Ga3AlP4 (space group Amm2, orthorhombic) by GW (G0W0 from PBEsol) → computed band gap 2.2 eV
GeSb2Te4 (space group R-3m, rhombohedral), tin-for-germanium substitution (SnGe), on 1 of 4 sublattice sites by LDA → substitution energy -0.4 eV
NbW4(110) surface (space group I4/mmm, tetragonal), 9.0 Å thick film by PET-OMAD-S (machine-learned potential) → surface energy 3.2 J/m²
L10 TiAl by r²SCAN → energy of formation -0.5 eV per atom [experimental value: formation enthalpy -72.7 kJ/mol, or -0.377 eV per atom]